Computed values

DFT-r2SCAN gives K1 Mo2 O9 V1 (#8) a V/N of 14.0 Å3/atom.
DFT-r2SCAN predicts that K3AsS4 (potassium tetrathioarsenate) (#161) has a V/N of 28.2 Å3/atom.
DFT (LDA) predicts that H1 Tc2 (#162) has a V/N of 9.8 Å3/atom.
DFT-r2SCAN gives LiMg4In (Amm2) a V/N of 21.7 Å3/atom.
DFT-r2SCAN predicts that TlMoO2F3 (P21) has a V/N of 16.2 Å3/atom.
DFT-r2SCAN gives Ba1 Nb1 S3 (#194) a V/N of 23.7 Å3/atom.
DFT-r2SCAN gives Cu2 Dy1 In1 (#225) a V/N of 17.8 Å3/atom. Measurements on it find a volume of 17.91 Å³/atom (diffraction).
r2SCAN+U predicts that Co1 F6 Ni1 (#148) has a V/N of 10.9 Å3/atom.